HSE06@PBE run on indium(III) oxide, film, in (0001) orientation,, roughly 10 Å in thickness, outermost In sites occupied by Y finished: CBM depth below vacuum = 1.62 eV
HSE06@PBE run on zincblende gallium phosphide, (110) slab, 11.7-Å-thick slab finished: CBM depth below vacuum = 3.89 eV [observed: electron affinity 3.74 eV ((110) face, photoemission ionisation energy less the band gap)]
DFT-LDA run on ordered Mg0.6Zn0.4O (#71), (010) slab, 8.5-Å-thick slab (remark: doubtful: the cell isn't fully relaxed) finished: CBM depth below vacuum = 2.88 eV
DFT (PBEsol) run on gallium(III) selenide (#178), (0001) slab, 16.0-Å-thick slab finished: CBM depth below vacuum = 4.86 eV
PBE+D3(BJ) run on PtPdS4 (P2/m), sheet, 2 layers finished: CBM depth below vacuum = 5.25 eV
DFT (PBE) run on ordered In0.5Ga0.5As0.5Sb0.5 (#25), (010) slab, 11.0-Å-thick slab finished: CBM depth below vacuum = 4.20 eV
DFT-LDA run on ordered PbSe0.5Te0.5 (#166), (11-20) slab, 4.5-Å-thick slab finished: CBM depth below vacuum = 3.63 eV
DFT-LDA run on InN, (10-10) film, about 12 Å thick, with B for the outermost In finished: CBM depth below vacuum = 5.66 eV
DFT-LDA run on Ge2Si (P3m1), (11-20) surface, 7.9 Å film, hydrogen-capped finished: CBM depth below vacuum = 3.52 eV
HSE06@PBE run on ordered Hf0.5Zr0.5Se0.5S1.5, 2D form finished: CBM depth below vacuum = 4.85 eV
DFT (PBE) run on silica, film, in (110) orientation,, roughly 11 Å in thickness, outermost O sites occupied by Se finished: CBM depth below vacuum = 3.41 eV
DFT (PBEsol) run on ordered In0.5Ga0.5TlSe2 (#10), (110) slab, 13.6-Å-thick slab finished: CBM depth below vacuum = 3.61 eV
HSE06 hybrid DFT run on cadmium oxide (#225), (001) slab, 9.4-Å-thick slab finished: CBM depth below vacuum = 4.68 eV
DFT-LDA run on ordered Zr0.5Ti0.5PCl (#6), 2D form, 2 ML (remark: doubtful) finished: CBM depth below vacuum = 5.28 eV
DFT (PBEsol) run on ordered GaP0.5As0.5 (#156), (11-20) slab, 3.9-Å-thick slab finished: CBM depth below vacuum = 3.83 eV
PBE+D3(BJ) run on antimony sulfide (#12), 2D form, 1 monolayer finished: CBM depth below vacuum = 4.71 eV
DFT-LDA run on ordered GaSe0.5S0.5 (#186), 2D form, 2 ML (remark: doubtful) finished: CBM depth below vacuum = 3.82 eV
HSE06 hybrid DFT run on indium monotelluride, 2D form finished: CBM depth below vacuum = 3.45 eV
HSE06@PBE run on PbFCl-type SrFCl, (100) slab, 10.4-Å-thick slab finished: CBM depth below vacuum = 1.19 eV
PBE+D3(BJ) run on BiSbTe3 (P2/m), sheet, 2 layers finished: CBM depth below vacuum = 4.34 eV
PBEsol0 run on anti-Ruddlesden-Popper Ca4P2O, (100) slab, 11.3-Å-thick slab finished: CBM depth below vacuum = 2.20 eV
PBE+D3(BJ) run on Sb2Se2Te (R3m), sheet, 3 layers (remark: doubtful) finished: CBM depth below vacuum = 5.28 eV
DFT (PBE) run on α-tin monoselenide, 2D form, 1 monolayer finished: CBM depth below vacuum = 3.34 eV [observed: SnSe (orthorhombic (GeS-type, Pnma)): electron affinity 4.03 eV ((100) face, photoemission plus optical absorption)]
vdW-DF-cx run on ordered Sc0.5Al0.5N (#160), (11-20) slab, 8.1-Å-thick slab finished: CBM depth below vacuum = 2.03 eV
DFT (PBE) run on Pb6S5Se (#12), (010) slab, 12.6-Å-thick slab finished: CBM depth below vacuum = 3.30 eV
DFT (PBEsol) run on RbAuI3 (#12), (010) slab, 11.8-Å-thick slab finished: CBM depth below vacuum = 5.08 eV
MS2 run on t-hafnia, (100) slab, 8.8-Å-thick slab finished: CBM depth below vacuum = 1.74 eV [observed: HfO2 (phase not stated): electron affinity 2.5 eV]
DFT (PBE) run on 3C-silicon carbide, (110) slab, H-passivated thin film, t = 7.7 Å finished: CBM depth below vacuum = 3.04 eV
DFT-LDA run on wurtzite aluminum nitride (#186), (10-10) slab, 16.2-Å-thick slab finished: CBM depth below vacuum = 2.89 eV [observed: AlN (P63mc): electron affinity 1.9 eV]
DFT (PBEsol) run on MgTiNi2Bi2 (R3m), (11-20) surface, 4.3 Å film finished: CBM depth below vacuum = 3.90 eV
DFT-LDA run on titanium dioxide(B), (001) slab, 6.3-Å-thick slab finished: CBM depth below vacuum = 4.89 eV [observed: TiO2 (phase not stated): electron affinity 3.9 eV]
r2SCAN+rVV10 run on BiSbSeTe2 (#160), 2D form, 3 ML (remark: doubtful) finished: CBM depth below vacuum = 4.64 eV